Simulation summary

At the DFT-PBE level, Ca$_{2}$TiSnO$_{6}$ (calcium titanium tin oxide) (P4/mmm) (remark: without LO-TO splitting) shows a top zone-centre optical mode of 788 cm⁻¹.
At the GW (G₀W₀@PBEsol) level, ordered Sn$_{0.5}$Si$_{0.5}$O$_{2}$ (Cmmm) ((001) in-plane biaxial strain of -3%, no out-of-plane cell relaxation) shows a calculated band gap E$_{g}$ of 5.2 eV.
According to WC, the Bi-Pd compound BiPd (R$\bar{3}$m) has a DOS near E$_{F}$ (about ±0.2 eV) of 0.461 states/eV per atom and an avg. Fermi velocity v$_{F}$ of 8.947 10⁵ m/s.
According to optB88-vdW, ordered CdS$_{0.5}$Se$_{0.5}$ (P3m1) has a mean atomic volume of 28 Å^3/atom.
According to DFT-PBEsol, SbGa2As3 (P3m1) has an E$_{form}$ of 0.0 eV atom⁻¹.
At the DFT-PBEsol level, PbAl$_{2}$HfO$_{6}$ (lead aluminum hafnium oxide) (I$\bar{4}$2m) (remark: doubtful) shows an electron effective mass of 1.00 m0.
At the HSEsol level, Mo4Se5Te3 (Pm) shows a calculated band gap E$_{g}$ of 1.2 eV.
According to rSCAN, Pt$_{3}$Pd$_{3}$GeSi$_{2}$ (Amm2) ((001) biaxial strain, ε = +1.2%) has a mean atomic volume of 15 Å^3/atom.
According to PET-MAD-S 1.6 (machine-learned potential), SrAu$_{4}$CTe (R3m) (remark: without LO-TO splitting) has a top zone-centre optical mode of 478 cm⁻¹.
At the vdW-DF-cx level, TaMoS$_{3}$Se (P3m1) ((0001) biaxial strain, ε = +3%) shows a DOS near E$_{F}$ (about ±0.2 eV) of 0.432 states/eV per atom.
According to DFT-PBE, the Fe-Pt-Pd compound Fe$_{6}$PtPd$_{5}$ (P4/mmm) (ε = -2.4% along [100], all other strain components zero) has an average nearest-neighbor distance of 2.643 Å, a d$_{min}$(Pt–first shell) of 2.643 Å and a largest Pt–ligand distance in the first coordination shell of 2.708 Å.
At the PET-OMat-S (machine-learned potential) level, antifluorite Na2S (Fm-3m) (remark: without LO-TO splitting) shows a top zone-centre optical mode of 190 cm⁻¹.
According to PBE0@PBE, ordered InSe$_{0.75}$S$_{0.25}$ (P3m1) has a calculated E$_{g}$^dir of 1.657 eV.
At the PET-OMat-S (machine-learned potential) level, CrTiNbN$_{3}$ (chromium titanium niobium nitride) (P$\bar{3}$m1) (P$\bar{3}$m1 atomic arrangement with 0% mixed pairs) shows a configurational energy (P3m1 ordering taken as zero) of 12.88 meV atom⁻¹.
At the DFT-PBE level, ordered Sc$_{0.5}$In$_{0.25}$Al$_{0.25}$N (Cm) (at a pressure of 10 GPa) shows a unit cell dimension a of 10.34 Å, a lattice constant b of 3.113 Å, a length of lattice vector c of 5.364 Å, a crystallographic density D$_{x}$ of 5.614 g cm⁻³, an average nearest-neighbor distance of 2.139 Å and a d$_{min}$(N–first shell) of 2.080 Å.
At the DFT-PBE level, PdNi7Si8 (Pm) (+1% biaxial strain in the (010) plane, other dimensions held) shows an average nearest-neighbor distance of 2.318 Å, a d$_{min}$(Si–first shell) of 2.268 Å and a largest Si–ligand distance in the first coordination shell of 2.809 Å.
At the MACE-MPA-0 (machine-learned potential) level, CaZnO$_{2}$ (calcium zinc oxide) (C2/m) shows a bulk modulus of 111 GPa.
According to MACE-MPA-0 (machine-learned potential), BaPbSn$_{2}$O$_{6}$ (barium lead tin oxide) (P4/mmm) (+1.6% [110] uniaxial strain) has a mean atomic volume of 14 Å^3/atom.
According to MACE-MPA-0 (machine-learned potential), the Co-Pd-Fe compound Co$_{2}$PdFe (P2$_{1}$/m) ((001) biaxial strain, ε = -1.5%) has a mean atomic volume of 12 Å^3/atom.
At the MACE-MPA-0 (machine-learned potential) level, perovskite-type Sc$_{3}$BIn shows a mean atomic volume of 20 Å^3/atom. Experiment gives it a volume of 18.96 Å³/atom (diffraction).
According to DFT (LDA), TiMoCo6 (P-6m2) (remark: doubtful: it includes the strain energy of another functional's geometry) has an E$_{form}$ of -0.3 eV atom⁻¹.
At the PBE+D3(BJ) level, MgZn3S3Se (R3m) (+0.5% uniaxial strain along [1-100]) shows a calculated band gap E$_{g}$ of 1.7 eV.
At the DFT-PBEsol level, GaAlPSb (Pmm2) (+1% biaxial strain in the (010) plane) shows a mean atomic volume of 25 Å^3/atom.
According to revPBE, gamma-Si$_{3}$N$_{4}$ (remark: doubtful: it includes the strain energy of another functional's geometry) has an energy per atom referenced to the P63/m structure of 162.6 meV atom⁻¹.
According to PET-OMAD-S (machine-learned potential), Al3As2Sb (P3m1) (on the lattice of Ga3As2Sb) has a G$_{H}$ of 32.31 GPa, an isotropic Young's modulus in the Voigt–Reuss–Hill (VRH) scheme of 82.73 GPa, a stiffness matrix element C11 of 109.4 GPa, a stiffness matrix element C12 of 40.59 GPa, a stiffness matrix element C13 of 35.39 GPa and a stiffness matrix element C33 of 123.2 GPa.
According to DFT-PBEsol, the Mo-Ag compound MoAg (P2$_{1}$/m) has a mean atomic volume of 16 Å^3/atom.
At the SCAN level, a freestanding sheet of PtSe$_{2}$ (platinum selenide) (with the lattice vectors of PtS$_{2}$) shows an E$_{vac}$ − E$_{CBM}$ of 4.2 eV.
At the rev-vdW-DF2 level, 2H-MoTe$_{2}$ ((0001) biaxial strain, ε = +1.5%) (remark: without LO-TO splitting) shows a top zone-centre optical mode of 282 cm⁻¹. As measured, unstrained MoTe2 (P63/mmc) has a highest zone-centre phonon of 290 cm⁻¹ (micro-Raman).
According to MACE-MPA-0 (machine-learned potential), Li3Ga (Fm-3m) has a G$_{H}$ of 14.41 GPa, an isotropic Young's modulus in the Voigt–Reuss–Hill (VRH) scheme of 35.61 GPa, a stiffness matrix element C11 of 29.60 GPa, a stiffness matrix element C12 of 18.82 GPa, a stiffness matrix element C44 of 27.14 GPa and a ν$_{H}$ of 0.235.
At the DFT-PBE level, a freestanding sheet of ordered Ge$_{0.5}$Sn$_{0.5}$I$_{2}$ (ε$_{biax}$ = -1.5% in plane) shows a calculated band gap E$_{g}$ of 1.9 eV.
According to DFT-PBE, ordered Ba$_{1.5}$Sr$_{0.5}$ZrO$_{4}$ (Amm2) (+1.5% [001] uniaxial strain) (remark: doubtful) has a hole effective mass m$_{h}$* harmonically averaged over directions of 1.476 m0.
According to PET-MAD-S 1.6+D3(BJ) (machine-learned potential), the Ba-Zn-Bi compound Ba$_{2}$ZnBi$_{2}$ (Ibam) has a mean atomic volume of 37 Å^3/atom. As measured, Ba2ZnBi2 (Ibam) has a volume of 36.96 Å³/atom (200 K, diffraction).